First-principles data

Y<sub>2</sub>CoGe<sub>4</sub> in Amm2, orthorhombic by r²SCAN => net magnetic moment μ 0.00 μB/atom
Ta<sub>2</sub>Si in I4/mcm, tetragonal by PBE => net magnetic moment μ 0.00 μB/atom
UPS in Imma, orthorhombic by r²SCAN (remark: the magnetic order is undecided) => net magnetic moment μ 0.87 μB/atom [measured: UPS (P4/nmm): saturation moment per atom 0.3467 μB (5 K, spontaneous moment from easy-axis magnetisation)]
AuMo<sub>3</sub>S<sub>6</sub> in P-6m2, hexagonal by r2SCAN+rVV10 => net magnetic moment μ 0.00 μB/atom
NaSbSe<sub>2</sub> in Cc, monoclinic by r²SCAN => net magnetic moment μ 0.00 μB/atom
CsNiMnF<sub>6</sub> in Imma, orthorhombic by r²SCAN => net magnetic moment μ 0.00 μB/atom
LiScAl<sub>2</sub> in Fm-3m, cubic by PBE => net magnetic moment μ 0.00 μB/atom
NaSb in P2<sub>1</sub>2<sub>1</sub>2<sub>1</sub>, orthorhombic by HSE06 => net magnetic moment μ 0.00 μB/atom
Na<sub>3</sub>ZrCl<sub>6</sub>F in P6<sub>3</sub>mc, hexagonal by r²SCAN => net magnetic moment μ 0.00 μB/atom
Rb<sub>2</sub>Zn(SeO<sub>3</sub>)<sub>2</sub> in R-3m, rhombohedral by r2SCAN+rVV10 => net magnetic moment μ 0.00 μB/atom
CsNiBr<sub>3</sub> in P6<sub>3</sub>/mmc, hexagonal by r2SCAN+rVV10 => net magnetic moment μ 0.00 μB/atom
LaMn2Ge2 in I4/mmm by r²SCAN => net magnetic moment μ 0.00 μB/atom [measured: saturation moment per atom 0.6 μB (ThCr2Si2 type, powder, 4.2 K, at 20 kOe, Faraday method)]
SiF<sub>3</sub> in C2/m, monoclinic by rev-vdW-DF2 => net magnetic moment μ 0.00 μB/atom
KVCl<sub>3</sub> in P6<sub>3</sub>/mmc, hexagonal by r2SCAN+rVV10 => net magnetic moment μ 0.00 μB/atom
hexagonal FeGe by r²SCAN (remark: the magnetic order is undecided) => net magnetic moment μ 0.00 μB/atom [measured: FeGe (cubic B20, P213): saturation moment per atom 0.5 μB]
TlAu<sub>3</sub>S<sub>2</sub> in P-3m1, trigonal by HSE06 => net magnetic moment μ 0.00 μB/atom
PbEuTi<sub>2</sub>O<sub>6</sub> in Cmmm, orthorhombic by r²SCAN => net magnetic moment μ 0.00 μB/atom
NiSe6I2 in P-1 by r2SCAN+rVV10 => net magnetic moment μ 0.00 μB/atom
Na<sub>2</sub>HoScO<sub>4</sub> in P2/m, monoclinic by optB86b-vdW (remark: 4f moments left out) => net magnetic moment μ 0.00 μB/atom
CsZnAsSe4 in I-4 by r²SCAN => net magnetic moment μ 0.00 μB/atom
PbHgO2 in R-3m by r²SCAN => net magnetic moment μ 0.00 μB/atom
Cs<sub>4</sub>TlSbCl<sub>12</sub> in P4/mmm, tetragonal by r2SCAN+rVV10 => net magnetic moment μ 0.00 μB/atom
CeNp<sub>3</sub>O<sub>8</sub> in Cmmm, orthorhombic by r²SCAN => net magnetic moment μ 0.75 μB/atom
PdSn2 in I4/mcm by r²SCAN => net magnetic moment μ 0.00 μB/atom
Mn<sub>3</sub>Al in Fm-3m, cubic by r²SCAN => net magnetic moment μ 0.94 μB/atom
CoBe in Pm-3m, cubic by r²SCAN => net magnetic moment μ 0.23 μB/atom
CsCu3TiS4 in Pma2 by PBE => net magnetic moment μ 0.00 μB/atom
Mg2Ni3F12 in R-3 by r2SCAN+U (remark: the magnetic order is undecided) => net magnetic moment μ 0.24 μB/atom
MgMnNi6 in Fm-3m by r²SCAN => net magnetic moment μ 0.80 μB/atom
CuAlTeS in Pnma, orthorhombic by PBE => net magnetic moment μ 0.00 μB/atom
CoBe2 in I4/mmm by PBE => net magnetic moment μ 0.00 μB/atom
GeTe in Pnma, orthorhombic by r2SCAN+D4 => net magnetic moment μ 0.00 μB/atom